First-principles data

| compound | symmetry | case | functional | result | experiment |
|---|---|---|---|---|---|
| cubic Mo4GaS8 | - | - | r2SCAN | cell volume per atom 18 Å³ per atom | volume = 17.77 Å³/atom (diffraction) |
| vacancy-ordered double perovskite rubidium hexabromostannate | - | - | AM05 | cell volume per atom 36 Å³ per atom | - |
| antifluorite lithium oxide | - | - | PBEsol | computed VBM–CBM gap 4.9 eV | band gap = 8.0 eV |
| Ag5CsTe3 | P4_2/mnm | based on the r²SCAN-rVV10 crystal structure | DD-RSH-CAM | computed direct band gap 0.68 eV | - |
| cotunnite-type lead bromide | Pnma | based on the r²SCAN-rVV10 crystal structure | G₀W₀@r2SCAN | computed direct band gap 4.80 eV | optical gap = 3.93 eV (8 K, two-photon excitation spectroscopy) |
| orthorhombic barium iodide | - | - | B3LYP | computed direct band gap 5.04 eV | - |
| orthorhombic palladium diselenide | - | - | PBE | cell volume per atom 25 Å³ per atom | volume = 21.20 Å³/atom (diffraction) |
| beta-sodium ferrite | - | - | RPBE | E_form -1.5 eV/atom | formation enthalpy = -698.3 kJ/mol (orthorhombic, 298 K) |
| SnNiCu2 | Fm-3m | - | optB88-vdW | lattice parameter along the a axis 6.077 Å | a = 5.964 Å (diffraction) |
| Ag2GeS3 | Cmc2_1 | - | MS2 | cell volume per atom 22 Å³ per atom | volume = 22.06 Å³/atom (diffraction) |
| YNiC2 | Amm2 | - | BEEF-vdW | cell volume per atom 12 Å³ per atom | - |
| rock-salt magnesium sulfide | - | - | r2SCAN+rVV10 | cell volume per atom 17 Å³ per atom | volume = 17.61 Å³/atom (diffraction) |
| O'3-sodium nickel oxide | - | - | PBE+D3 | spin magnetic moment μ_S on the nickel atom 0.71 Bohr magnetons | ordered moment = 1 μB (monoclinic Jahn-Teller distorted layered structure, powder, for Ni, neutron diffraction) |
| L12 Ni3Fe | - | - | revTPSS | E_form -0.1 eV/atom | - |
| chalcopyrite copper gallium sulfide | - | geometry optimized with r2SCAN | B3LYP | computed VBM–CBM gap 2.4 eV | band gap = 2.43 eV |
| CsSbSe2 | P2_1/c | - | rev-vdW-DF2 | E_form -0.7 eV/atom | - |